Calculated properties

SiSbTe3 (P1) by rev-vdW-DF2 -> atomic volume 30 Å3/atom
V2Cr4C3N3 (P3m1) by PET-OMat-S (machine-learned potential) (remark: without LO-TO splitting) -> ω_max(Γ) 780 cm⁻¹
half-Heusler MgCuSb (F-43m), biaxial ε∥ = +1.5%, (001) plane by PET-OMat-S (machine-learned potential) -> strain energy 3.064 meV/atom, average in-plane normal stress (+ tensile, − compressive) 1.519 GPa
TiPt8 (I4/mmm), [110] axis strained uniaxially by -2% by MEAM (force field) -> strain energy 2.834 meV/atom, uniaxial stress (tension positive) -2.896 GPa
Mn5Co (Pmmm) by rMS-RPBEl -> density of states N(E) averaged over approximately EF ± 0.2 eV 0.904 states/eV per atom
Mn3B4 (Immm), biaxial ε∥ = +1%, (010) plane by DFT-r2SCAN -> density of states N(E) averaged over approximately EF ± 0.2 eV 0.308 states/eV per atom, spin polarization around the Fermi energy -2.62 %, highest spin magnetic moment among all atomic sites 2.452 Bohr magnetons [measured: unstrained Mn3B4 (Immm): ordered moment 0.44 μB (powder, for Mn, Mn at 4(g) site, neutron diffraction)]
Sc5Ag4Sn (P4/mmm) by MACE-MPA-0 (machine-learned potential) -> formation enthalpy -0.3 eV atom⁻¹
TiZr2C2 (Immm) by DFT-PBEsol -> density of states N(E) averaged over approximately EF ± 0.2 eV 0.509 states/eV per atom
Cd3Dy (I4/mmm), +2.4% uniaxial strain along [110] by DFT-PBEsol -> density of states N(E) averaged over approximately EF ± 0.4 eV 1.649 states/eV per atom, strain energy 1.442 meV/atom, uniaxial stress (tension positive) 0.965 GPa
orthorhombic tridymite (silicon(IV) oxide) (C2221) by DFT-HSE06 -> computed Eg^dir 7.421 eV [measured: SiO2 (P42/mnm): optical gap 8.75 eV (single crystal, 290 K, optical absorption threshold)]
InGa2 (I4/mmm), +3% uniaxial strain along [100] by MS-B86bl -> computed bandgap energy 0.0 eV
Zr2Ni12Si7 (P-3) by MACE-MPA-0 (machine-learned potential) -> Voigt–Reuss–Hill shear modulus 67.74 GPa, Young's modulus (Voigt–Reuss–Hill average) 178.2 GPa, stiffness matrix element C11 251.3 GPa, stiffness matrix element C12 116.3 GPa, stiffness matrix element C13 128.4 GPa, stiffness matrix element C33 201.4 GPa
CrCu5P (P4/mmm) by OFR2 (remark: not the ground state) -> density of states N(E) averaged over approximately EF ± 0.2 eV 0.513 states/eV per atom, spin polarization around the Fermi energy 28.96 %, highest spin magnetic moment among all atomic sites 3.612 Bohr magnetons
Ni3Fe (I4/mmm) by DFT-HSE06 (remark: doubtful) -> formation enthalpy -0.2 eV atom⁻¹
C7H6FN3O4S2 (P1) by r²SCAN+D3(BJ) -> atomic volume 11 Å3/atom
Ba2CoPO6 (Fm-3m) by DFT-r2SCAN (remark: doubtful: the run may have ended in a false, metastable or unconverged electronic or spin state) -> softest optical mode frequency at q = 0 (negative if unstable) -836.1 cm⁻¹